Calculated properties

Formula  Symmetry  Case  observed  Method  Remark  Result
MnSe  R-3m, No. 166  +2% biaxial (0001) strain at constant perpendicular cell length  -  HSE06  doubtful: it includes the strain energy of another functional's geometry  strain energy per atom -4.717 meV per atom
TaKO3  Amm2, No. 38  -  TaKO3 (Pm-3m): band gap = 3.55 eV (295 K, spectroscopic ellipsometry)  GW (G0W0 from LDA)  -  calculated energy band gap 3.6 eV
NaFe2S4  P2/m  -  -  HSE06  -  net magnetization 0.4 μB per atom
Al4HgMgO8  F-43m, No. 216  -  -  MACE-MPA-0 (machine-learned potential)  without LO-TO splitting  ω_max(Γ) 806 1/cm
Zr2HfPb3O9  Cmmm, No. 65  -  -  WC  -  V/N 14 Å³/atom
InGa2B2As5  I-4m2  -  -  PBE+D3(BJ)  -  V/N 20 Å³/atom
AlGaO3  R3c, No. 161  uniaxially strained by +2.4% along [0001], zero transverse strain  AlGaO3 (alloy, R-3c): band gap = 6.45 eV (film, XPS energy-loss onset)  PBE0@PBE  -  calculated minimum direct energy gap 6.199 eV
alpha-MoSi2  -  -  -  r2SCAN  -  electronic density of states near the Fermi level (within about 0.2 eV) 0.073 states/eV per atom
vacancy-ordered double perovskite SnRb2Br6  -  -  -  r2SCAN  -  calculated energy band gap 1.7 eV
Mo3TiS4Te4  P3m1, No. 156  -  -  rVV10  -  E_f -0.6 eV per atom
GeSi4C7  P-6, No. 174  [11-20]–[1-100] shear strain: +1.5%  -  GFN1-xTB (tight binding)  -  electron effective mass 0.34 m_e
Ni2Ca2SiO7  P-421m, No. 113  -  -  PBE+U  -  lattice parameter a 7.781 Å; unit-cell edge length c 5.170 Å
Mo2KS6  Fd-3m, No. 227  -  -  MACE-MPA-0 (machine-learned potential)  -  G_VRH 14.38 GPa; VRH Young's modulus 36.71 GPa; elastic tensor component C11 42.97 GPa; elastic tensor component C12 19.60 GPa; elastic tensor component C44 16.51 GPa; Poisson's ratio (Voigt–Reuss–Hill average) 0.277
Y4Fe9Si5  R3m  -  -  PBE  -  E_f -0.5 eV per atom
Sc2O3  R-3c  at 4 GPa  Sc2O3 (cubic, Ia-3) at ambient pressure: density = 3.86 g/cm³ (293 K)  PBEsol  -  lattice parameter a 5.294 Å; unit-cell edge length c 14.01 Å; crystal density 4.041 g/cm^3; mean NN distance 2.046 Å; min. Sc–1NN distance 2.046 Å; longest Sc bond length in the first coordination shell 2.173 Å
CoB  Pnma, No. 62  [100] axis strained uniaxially by +2%  -  PBEsol  doubtful  electronic density of states near the Fermi level (within about 0.2 eV) 0.230 states/eV per atom
ordered V3Ge0.5Si0.5  Pm-3, No. 200  [001] axis strained uniaxially by +2.4%  -  r²SCAN+rVV10  -  electronic density of states near the Fermi level (within about 0.2 eV) 1.238 states/eV per atom
ordered NiGe0.125Si0.875  Pm, No. 6  [001] axis strained uniaxially by +3.6%  -  LDA  -  calculated energy band gap 0.0 eV
Sc2InGaO6  R3  -  -  LDA  doubtful  direction-averaged hole mass m_h (harmonic mean) 1.484 m_e
Al2GaN3  Cm, No. 8  [100] axis strained uniaxially by -1.2%  -  PBE  -  direction-averaged hole mass m_h (harmonic mean) 0.635 m_e; strain energy per atom 1.474 meV per atom; uniaxial stress σ (positive in tension) -3.477 GPa
ordered Hf0.5Zr0.5Se2  -  two-dimensional crystal, uniaxially strained by +1% along a shortest lattice vector  -  HSE06  -  calculated energy band gap 1.0 eV
SiC  P3m1, No. 156  -  SiC (3C, F-43m): Debye temperature = 1200 K (300 K); SiC (phase not stated): Poisson's ratio = 0.19 (ceramic, sintered), Knoop hardness = 2480 kgf/mm² (100 g load), longitudinal speed of sound = 11.94 km/s (typical polycrystalline ceramic, density 3.16 g/cm3), transverse speed of sound = 7.3 km/s  EDIP (force field)  -  elastic tensor component C44 142.2 GPa; Poisson's ratio (Voigt–Reuss–Hill average) 0.225; empirically estimated Vickers hardness 22.98 GPa; polycrystalline P-wave velocity 11.56 km s⁻¹; isotropic aggregate V_S 6.887 km s⁻¹; Debye temperature from elastic constants 1041 K
AlB5P6  P-62m, No. 189  at 4 GPa  -  GFN1-xTB (tight binding)  -  calculated minimum direct energy gap 0.362 eV
CdSn2MgS4  Cmmm, No. 65  at 4 GPa  -  LAK  -  electronic density of states near the Fermi level (within about 0.2 eV) 0.118 states/eV per atom
ZnMnCdS3  Imm2, No. 44  -  -  PBEsol  not the ground state  crystal density 4.217 g/cm^3; mean NN distance 2.383 Å; lattice parameter a 3.924 Å; b 3.929 Å; unit-cell edge length c 16.80 Å; ⟨d⟩ from the S site to its 4 NNs 2.413 Å
Al2FeLa3O9  P4/mmm, No. 123  -  -  PBEsol  -  V/N 11 Å³/atom
AuGaGeTe4  C2  -  -  PBE  -  V/N 32 Å³/atom
Al2InScN4  P3m1, No. 156  -  -  GW (G0W0 from PBE)  -  calculated energy band gap 2.6 eV
V3Mn3Sn2  Pm  +1% uniaxial strain along [010]  -  LDA  -  electronic density of states near the Fermi level (within about 0.2 eV) 1.006 states/eV per atom; spin polarisation near the Fermi level 7.82 %; largest single-site spin moment (m_max) 1.373 μ_B
NbZrPbNaO6  F-43m, No. 216  -  -  LDA  -  crystal density 6.516 g/cm^3; mean NN distance 2.149 Å; lattice parameter a 8.042 Å; ⟨d⟩ from the Pb site to its 12 NNs 2.844 Å
ordered W0.5Mo0.5Co3  P-6m2, No. 187  uniaxially strained by +3% along [11-20], zero transverse strain  -  PBE  doubtful  strain energy per atom 13.48 meV per atom
Pb8S3Se5  Pm  +1.6% biaxial strain in the (001) plane  -  rev-vdW-DF2  -  longest Pb bond length in the first coordination shell 3.277 Å; strain perpendicular to the (001) plane -0.249 %